Calculated properties

## rock-salt RbF in Fm-3m
DFT-PBEsol results
cell volume per atom: 22 Å^3/atom
experiment: volume = 22.43 Å³/atom (diffraction)

## B2 PdCu in Pm-3m, +2% uniaxial strain along [110]
DFT-PBEsol results
cell volume per atom: 13 Å^3/atom
experiment: unstrained PdCu (Pm-3m): volume = 13.34 Å³/atom (diffraction)

## Nb, P = 20 GPa
GFN1-xTB (tight binding) results
cell volume per atom: 17 Å^3/atom
experiment: Nb (Im-3m) at ambient pressure: volume = 17.98 Å³/atom (diffraction)

## In2BP3 in I-4m2
PET-OMAD-S (machine-learned potential) results
cell volume per atom: 20 Å^3/atom